| compound | space group | functional | bulk modulus K [GPa] | measured |
|---|---|---|---|---|
| tetragonal GaIn5Pt3 | I-4m2, tetragonal | PET-OMat-S (machine-learned potential) | 89 | - |
| trigonal GeSi4C | P3m1, trigonal | GGA-PBEsol | 97 | - |
| tetragonal Al4Sb2AsP | P-42m, tetragonal | PET-OMat-S+D3(BJ) (machine-learned potential) | 66 | - |
| Sb8Se5S7 | Pm | PET-OMAD-S+D3(BJ) (machine-learned potential) | 41 | - |
| titanium(III) nitride (TiN) | - | DFT-LDA | 325 | bulk modulus = 282 GPa (powder, radial X-ray diffraction in a diamond-anvil cell at 54.7 degrees) |
| monoclinic Zn4TeSSe2 | Cm, monoclinic | PET-OMAD-S (machine-learned potential) | 61 | - |
| rhombohedral NbTaNa2O6 | R3, rhombohedral | SevenNet-0 (machine-learned potential) | 111 | - |
| monoclinic Ta2ScYO8 | P2, monoclinic | SevenNet-0 (machine-learned potential) | 144 | - |